At the HSE06 level, BeGe4O9 (space group P63) shows a mean atomic volume of 9 Å^3/atom.
According to r2SCAN+rVV10, Rb2BeI4 (space group P21/m) has a mean atomic volume of 40 Å^3/atom.
According to optB86b-vdW, trigonal iridium ditelluride has a mean atomic volume of 25 Å^3/atom. Experimentally, IrTe2 (C2) has a volume of 23.77 Å³/atom (100 K, diffraction).
At the r²SCAN level, Be6SiO8 (space group Pmn21) shows a mean atomic volume of 8 Å^3/atom.
At the r²SCAN level, La2BeO4 (space group Pnma) shows a mean atomic volume of 15 Å^3/atom.
At the r²SCAN level, K4PbGe3 (space group P-4b2) shows a mean atomic volume of 34 Å^3/atom.
At the r²SCAN level, PrNiC2 (space group Amm2) shows a mean atomic volume of 14 Å^3/atom.
According to r²SCAN, CsFe2Te2 (space group Cmmm) has a mean atomic volume of 29 Å^3/atom.